{"compound": "D022 Al3Nb", "space_group": "I4/mmm", "system": "+2.25% biaxial strain in the (001) plane", "method": "DFT-PBEsol", "remark": "without LO-TO splitting", "highest phonon wavenumber at q = 0 (without LO–TO splitting) [1/cm]": 328}
{"compound": "chalcopyrite MgSiN2", "system": "+1% uniaxial strain along [110]", "method": "DFT-PBEsol", "cell parameter a [Å]": 4.635, "cell parameter along the c axis [Å]": 7.919, "crystal density [g/cm³]": 3.139, "mean distance to the closest neighbouring atom [Å]": 1.841, "distance from magnesium to the closest atom in its first coordination shell [Å]": 2.099, "longest Mg–neighbour distance in the first coordination sphere [Å]": 2.104, "measured": "unstrained MgSiN2 (Pna21): density 3.12 g/cm³ (X-ray density, X-ray powder diffraction)"}
{"compound": "trigonal Zn2PI", "space_group": "P3m1", "method": "r2SCAN+D3(BJ)", "crystal density [g/cm³]": 4.721, "mean distance to the closest neighbouring atom [Å]": 2.397, "cell parameter a [Å]": 4.034, "cell parameter along the c axis [Å]": 7.203, "average distance from the I site to its 3 nearest neighbors [Å]": 2.766}
{"compound": "rhombohedral Mn2CrSr3O9", "space_group": "R3m", "method": "PBE+U", "cell volume per atom [Å^3/atom]": 12.5}
{"compound": "orthorhombic AlIn6As4Sb3", "space_group": "Imm2", "method": "DFT (LDA)", "cell volume per atom [Å^3/atom]": 29.3}
{"compound": "monoclinic Sn3Hg3Ni4", "space_group": "P2/m", "system": "-1.5% biaxial strain in the (001) plane", "method": "PET-OMat-S (machine-learned potential)", "cell volume per atom [Å^3/atom]": 18.1}
{"compound": "triclinic ordered ZnSn0.5Si0.25Ge0.25N2", "space_group": "P1", "system": "-3% biaxial strain in the (001) plane, other dimensions held", "method": "DFT-PBE", "mean distance to the closest neighbouring atom [Å]": 1.879, "distance from zinc to the closest atom in its first coordination shell [Å]": 1.990, "longest Zn–neighbour distance in the first coordination sphere [Å]": 2.083}
{"compound": "tetragonal CaRb2H2Cl2", "space_group": "P4/mmm", "system": "on the lattice of K2CaH2Cl2", "method": "PBE+D3(BJ)", "mean distance to the closest neighbouring atom [Å]": 2.634, "average distance from the Rb site to its 8 nearest neighbors [Å]": 3.167}
{"compound": "orthorhombic Mn2SeSO8", "space_group": "Amm2", "method": "MACE-MPA-0 (machine-learned potential)", "cell volume per atom [Å^3/atom]": 13.5}
{"compound": "orthorhombic VWNb2O8", "space_group": "Pmmm", "method": "DFT-PBEsol", "D(E) averaged from about 0.4 eV below to about 0.4 eV above EF [states/eV per atom]": 0.483, "spin polarization ratio near the Fermi energy [%]": 27.67, "maximum spin magnetic moment on a single atom [μB]": 1.730}
{"compound": "MnCoNi6", "space_group": "R-3m", "method": "DFT-PBEsol", "total magnetic moment per atom [μB per atom]": 1.00}
{"compound": "cubic Ru2Gd", "space_group": "Fd-3m", "method": "LAK", "remark": "doubtful", "total magnetic moment per atom [μB per atom]": 1.82, "measured": "Ru2Gd (MgZn2 type, P63/mmc): saturation moment per atom 2.1 μB (0 K)"}
{"compound": "rhombohedral Al4NiIrRu2", "space_group": "R-3m", "method": "PET-OMat-S (machine-learned potential)", "K0 [GPa]": 195}
{"compound": "monoclinic In2GeSiO7", "space_group": "Cm", "system": "-0.75% uniaxial strain along [100]", "method": "PBE0@PBE", "computed minimum direct band gap [eV]": 5.063}
{"compound": "monoclinic Al6ZnAgHf4", "space_group": "C2/m", "system": "+3% shear strain between [010] and [100]", "method": "PBE+rVV10L", "D(E) averaged from about 0.4 eV below to about 0.4 eV above EF [states/eV per atom]": 0.560}
{"compound": "trigonal PtSSe", "space_group": "P-3m1", "system": "P-3m1 order with 25% unlike pairs", "method": "DFT-r2SCAN", "D(E) averaged from about 0.4 eV below to about 0.4 eV above EF [states/eV per atom]": 0.151}
{"compound": "C40 TaSi2", "space_group": "P6_422", "method": "rSCAN", "D(E) averaged from about 0.2 eV below to about 0.2 eV above EF [states/eV per atom]": 0.343}
{"compound": "LiNbO2", "space_group": "P3m1", "system": "at 6 GPa", "method": "PBE+D3(BJ)", "D(E) averaged from about 0.4 eV below to about 0.4 eV above EF [states/eV per atom]": 0.269}
{"compound": "orthorhombic CrWO4", "space_group": "Immm", "system": "+1.5% shear strain between [001] and [010]", "method": "DFT (LDA)", "total magnetic moment per atom [μB per atom]": 0.00}
{"compound": "orthorhombic ZnSnO2", "space_group": "Cmc2_1", "method": "rev-vdW-DF2", "ΔEf [eV/atom]": -1.32}
{"compound": "GeBrI", "system": "sheet, +0.5% biaxial strain in its plane", "method": "DFT-r2SCAN", "remark": "doubtful", "ionisation energy [eV]": 6.71}
{"compound": "tetragonal NbBiPb2O6", "space_group": "P4/mmm", "method": "DFT-PBEsol", "cell volume per atom [Å^3/atom]": 15.0}
{"compound": "Al2NP", "space_group": "R-3m", "method": "MACE-MPA-0 (machine-learned potential)", "lowest optical phonon frequency at Γ (imaginary shown as negative) [1/cm]": 164.1}
{"compound": "monoclinic TaFe2Ag3O6", "space_group": "C2/m", "method": "PBE+U", "ΔEf [eV/atom]": -1.52}
{"compound": "monoclinic Sb2O5", "space_group": "P2_1/c", "system": "-1.6% biaxial strain in the (100) plane", "method": "DFT-r2SCAN", "mh* (harmonic average over directions) [mₑ]": 1.286, "strain energy Es [meV atom⁻¹]": 6.188, "mean in-plane normal stress in the tension-positive convention [GPa]": -5.477}
{"compound": "monoclinic ordered MnSe0.5Te0.5", "space_group": "P2/m", "system": "+1.5% uniaxial strain along [001]", "method": "DFT-HSE06", "total magnetic moment per atom [μB per atom]": 0.00}
{"compound": "Ba2TiNbO6", "space_group": "Fm-3m", "method": "SevenNet-l3i5 (machine-learned potential)", "K0 [GPa]": 153}
{"compound": "hexagonal MoTiN2", "space_group": "P6_3/mmc", "system": "-3% biaxial strain in the (0001) plane, other dimensions held", "method": "DFT-PBEsol", "D(E) averaged from about 0.2 eV below to about 0.2 eV above EF [states/eV per atom]": 0.566}
{"compound": "cubic Co", "space_group": "Fm-3m", "method": "DFT-PBEsol", "cell volume per atom [Å^3/atom]": 10.4, "measured": "volume 11.17 Å³/atom (diffraction)"}
{"compound": "BaBPF10", "space_group": "P-62m", "method": "DFT-PBEsol", "me* [mₑ]": 0.71}
{"compound": "B2 HgLi", "method": "rVV10", "D(E) averaged from about 0.2 eV below to about 0.2 eV above EF [states/eV per atom]": 0.322, "mean carrier speed at the Fermi energy [10⁵ m/s]": 11.38}
{"compound": "hexagonal Co6ZrGe3Si3", "space_group": "P-6m2", "method": "DFT-r2SCAN", "ΔEf [eV/atom]": -0.30}